DFT results

Compound; Space group; System; Method; Remark; Highest zone-center phonon frequency [cm-1]; experimental value
AlIn3P2Sb2; R3m; -; SevenNet-l3i5+D3(BJ) (machine-learned potential); without LO-TO splitting; 328; -
B2 YZn; Pm-3m; -; optB86b-vdW; without LO-TO splitting; 145; -
O4Pb2Si; I4/mmm; -; PBE; without LO-TO splitting; 650; -
AlN; Fm-3m; +1% biaxial strain in the (111) plane; PBEsol; without LO-TO splitting; 445; AlN (F-43m): highest zone-centre phonon = 646 cm⁻¹ (film, infrared spectroscopic ellipsometry)
AlZn; P4/mmm; -; PET-MAD-S 1.6 (machine-learned potential); without LO-TO splitting; 211; -
L12-ordered AgCu3; -; +1% biaxial strain in the (001) plane; r2SCAN; without LO-TO splitting; 226; -
nitratine (NNaO3); R-3c; at 6 GPa; PBEsol; without LO-TO splitting; 1456; NNaO3 (R-3c): highest zone-centre phonon = 1384 cm⁻¹ (powder, film, micro-Raman)
In2Ga2AsSb3; Cm; -; PBEsol; without LO-TO splitting; 229; -